DFT results

## NaNO₂ [No. 44]
AM05 results
atomic volume: 14.0 Å³/atom
expt.: volume = 13.00 Å³/atom (30 K, diffraction)

## InSb₂Se₄Br [No. 12]
BEEF-vdW results
atomic volume: 30.4 Å³/atom
expt.: volume = 27.35 Å³/atom (293 K, diffraction)

## CdBi₂S₄ [No. 12]
AM05 results
atomic volume: 24.4 Å³/atom

## Cu3SbSe3 [Pnma]
DFT (PBE) results
atomic volume: 21.4 Å³/atom
expt.: volume = 20.70 Å³/atom (diffraction)

## Ba(IO₃)₂·H₂O [No. 15]
DFT (PBE) results
atomic volume: 15.9 Å³/atom
expt.: volume = 14.91 Å³/atom (diffraction)

## Cd₂SrSb₂ [No. 164]
r2SCAN+D3 results
atomic volume: 30.1 Å³/atom
expt.: volume = 30.04 Å³/atom (diffraction)

## Sn₂P₂Se₆ [No. 14]
DFT (PBEsol) results
atomic volume: 24.6 Å³/atom
expt.: volume = 25.25 Å³/atom (diffraction)

## Bi₄GeTe₇ [No. 164]
optB86b-vdW results
atomic volume: 33.3 Å³/atom

## Sn₂Co₃S₂ [No. 166]
HSE06+D3 results
atomic volume: 15.4 Å³/atom
expt.: volume = 15.54 Å³/atom (diffraction)

## phenacite-type MoLi₂O₄
r2SCAN meta-GGA results
atomic volume: 13.5 Å³/atom
expt.: volume = 13.49 Å³/atom (150 K, diffraction)

## B27 FeB
MACE-MPA-0 (a learned potential that was trained on PBE), at its own relaxed structure and not DFT's results
atomic volume: 7.8 Å³/atom
expt.: volume = 8.23 Å³/atom (300 K, diffraction)

## In₂Na₂GeS₆ [No. 9]
HSE06 hybrid DFT results
atomic volume: 25.9 Å³/atom
expt.: volume = 25.07 Å³/atom (293 K, diffraction)